r2SCAN+U predicts that A-site-ordered perovskite CaCu₃Ti₄O₁₂ has a computed min. direct gap of 1.99 eV. Experimentally, CaCu3Ti4O12 (Im-3) has a smallest direct gap of 2.2 eV (powder, optical absorption at room temperature).
r2SCAN predicts that trigonal K₂BaHfW₂O₉ (space group P3m1, #156) has a magnetization M of 0.0 μB per atom.
r2SCAN+rVV10 predicts that tetragonal Cd₂TeSe (space group I-42d, #122) has an enthalpy of formation of -0.6 eV per atom.
r2SCAN gives the (01-2) surface plane of triclinic Zn₂Sn₃Ta₂O₁₃ (space group P-1, #2) a surface energy per unit area of 1.2 J/m2.
r2SCAN predicts that the (103) surface plane of tetragonal MgCuGa₂ (space group P4/mmm, #123) has a surface energy per unit area of 0.7 J/m2.
r2SCAN gives monoclinic Cu₄Sc₅Zr₁₀N₂₀ (space group C2/m, #12) an enthalpy of formation of -1.6 eV per atom.
r2SCAN gives the (102) surface plane of tetragonal AcNi₂As₂ (space group I4/mmm, #139) (no spin) a surface energy per unit area of 0.8 J/m2.
r2SCAN+rVV10 gives rhombohedral NaAlTe₂ (space group R3, #146) a density of 3.38 g/cm^3, a decomposition energy (negative if stable) of 91 meV atom⁻¹ and a cohesive energy of 3.19 eV per atom.